First-principles data

With optB88-vdW, we obtain for Br₂Zn [I4₁/acd] a calculated band gap of 2.89 eV.

Calculations on FeB-type HfSi with PET-OMat (a learned potential that was trained on PBE), at its own relaxed structure and not DFT's yield an energy of formation of -0.81 eV per atom. Experimentally, it has a formation enthalpy of -142 kJ/mol (298 K).

Calculations on Na₂O₃Si [Cmc2₁] with revTPSS yield a volume of 13.1 Å³ per atom. In the lab, Na2O3Si (Cmc21) shows a volume of 12.58 Å³/atom (diffraction).

With PBE+D3, we obtain for Cl₄Ti [P2₁/c] a volume of 29.8 Å³ per atom. Experiment gives it a volume of 29.62 Å³/atom (150 K, diffraction).

With MACE-MPA-0 (a learned potential that was trained on PBE), at its own relaxed structure and not DFT's, we obtain for AlB2-type B₂Sc an energy of formation of -0.86 eV per atom. Experiment gives it a formation enthalpy of -1.061 eV/atom (AlB2 type, solution calorimetry).

Calculations on CsCl-type TlBr [Pm-3m] with DFT (r2SCAN) yield a static permittivity of 56.4. Measurements on it find a static permittivity of 30.

Calculations on Pd2ZrSn [Fm-3m] with r2SCAN+rVV10, corrected for spin-orbit coupling yield an energy of formation of -0.77 eV per atom.

Calculations on alpha-SiZr with vdW-DF2 yield a volume of 18.7 Å³ per atom. When it is measured, the volume is 17.41 Å³/atom (diffraction).

Calculations on andradite garnet Ca₃Fe₂O₁₂Si₃ with optB88-vdW yield an energy of formation of -2.81 eV per atom. Experimentally, it has a formation enthalpy of -1376.8 kcal/mol (andradite).

With PBE+D3, we obtain for spessartine garnet Al₂Mn₃O₁₂Si₃ (remark: D3 may have made this false) an elastic constant C33 of 284 GPa, an elastic constant C44 of 82.2 GPa and an elastic constant C66 of 82.2 GPa. In the lab, Al2Mn3O12Si3 (Ia-3d) shows a C44 of 95.2 GPa (spessartite, garnet, single crystal, 298 K, 95 mol% spessartite).

Calculations on La5Si3 [I4/mcm] with revTPSS yield a spin moment of La of 0.00 μB.

Calculations on YbAl2 [Fd-3m] with r2SCAN0 yield an energy of formation of -0.41 eV per atom.

With SCAN, we obtain for Cs₂Hg₃I₈ [Cm] a lattice constant a of 7.455 Å, a lattice constant b of 22.216 Å, a lattice constant c of 7.803 Å and a cell angle β of 109.77 degrees.

Calculations on AlGeNa [P4/nmm] with RPBE yield a lattice constant a of 4.227 Å and a lattice constant c of 7.548 Å. Measurements on it find a = 4.164, c = 7.427 Å (diffraction).

With LAK, we obtain for rock-salt BaS a calculated band gap of 2.75 eV. Experimentally, it has a band gap of 4.0 eV.

Calculations on CaCl2-type Br₂Ca [Pnnm] with PET-OMat (a learned potential that was trained on PBE), at its own relaxed structure and not DFT's yield a volume of 34.5 Å³ per atom. In the lab, it shows a volume of 32.74 Å³/atom (diffraction).

Calculations on AlCTi₂ MAX phase with r2SCAN+D4 yield an isotropic shear modulus of 125 GPa, an isotropic Young's modulus of 294 GPa, an isotropic Poisson's ratio of 0.172, an elastic constant C11 of 330 GPa, an elastic constant C12 of 66.9 GPa and an elastic constant C13 of 63.5 GPa. In experiments on AlCTi2 (P63/mmc), the shear modulus is 116 GPa (ceramic), the Young's modulus is 277 GPa (MAX phase) and the Poisson's ratio is 0.19.

Calculations on pyrite-type NiSe2 [Pa-3] with vdW-DF2 yield an energy of formation of -0.17 eV per atom. Experimentally, NiSe2 (Pa-3) has a formation enthalpy of -115.5 kJ/mol (298.15 K, direct reaction calorimetry).

Calculations on CsGeSe₄Sm [P2₁2₁2₁] with PBE0 yield an energy of formation of -1.35 eV per atom.

Calculations on ferruccite (BF₄Na) with r2SCAN+rVV10 yield a cohesive energy of 5.04 eV per atom.

Calculations on rock-salt ClLi [Fm-3m] with r2SCAN+D3 (remark: without LO-TO splitting) yield a top optical phonon of 213 cm⁻¹. In the lab, ClLi (Fm-3m) shows a highest zone-centre phonon of 201 cm⁻¹ (film, far-infrared transmission).

Calculations on LaPt [Cmcm] with hybrid DFT (HSE06) yield a lattice constant a of 3.986 Å, a lattice constant b of 11.055 Å and a lattice constant c of 4.602 Å. Measurements on LaPt (Cmcm) find a = 3.974, b = 11.037, c = 4.558 Å (on the paper's own axes).

With BLYP, we obtain for O₄SeSr [P2₁/c] an energy of formation of -1.67 eV per atom. Experiment gives O4SeSr (P21/c) a formation enthalpy of -1143 kJ/mol (298 K).

Calculations on Ti2GeC MAX phase [P63/mmc] with revPBE yield a longitudinal speed of sound of 7.21 km/s, a transverse speed of sound of 4.33 km/s and a Debye temperature of 596 K. When Ti2GeC (P63/mmc) is measured, the Debye temperature is 728 K (211 MAX phase, from elastic constants).

With r2SCAN+D3, we obtain for S₃Ti [P2₁/m] a lattice constant a of 4.979 Å, a lattice constant b of 3.396 Å, a lattice constant c of 8.781 Å and a cell angle β of 97.34 degrees. As measured, S3Ti (P21/m) has a = 4.973, b = 3.405, c = 8.815 Å (powder XRD at room temperature, on the paper's own axes).

Calculations on CaTi2O4-type Cr₂MgO₄ with r2SCAN0 yield a calculated least direct gap of 5.74 eV. When Cr2MgO4 (Fd-3m) is measured, the optical gap is 1.95 eV (nanostructure, diffuse reflectance).

Calculations on Fe₂Ge₃ [P-4c2] with DFT (r2SCAN) yield a cohesive energy of 4.09 eV per atom.

With BEEF-vdW, we obtain for α-MnMoO₄ (remark: in its own antiferromagnetic order) a net moment of 0.00 μB per atom.

Calculations on GdO₃Sc [Pnma] with BEEF-vdW yield a spin moment of Gd of 6.82 μB.

With r2SCAN+D4, we obtain for CdSiP2 [I-42d] a calculated least direct gap of 1.58 eV. Measurements on it find a smallest direct gap of 2.71 eV (chalcopyrite, 90 K, thermoreflectance).

With B3LYP, we obtain for antifluorite Mg₂Sn [Fm-3m] an energy of formation of -0.31 eV per atom. As measured, Mg2Sn (Fm-3m) has a formation enthalpy of -76.57 kJ/mol (antifluorite, 300 K).

Calculations on B₁₀Ba₂O₁₇ [P-1] with DFT (r2SCAN) yield a cohesive energy of 6.67 eV per atom.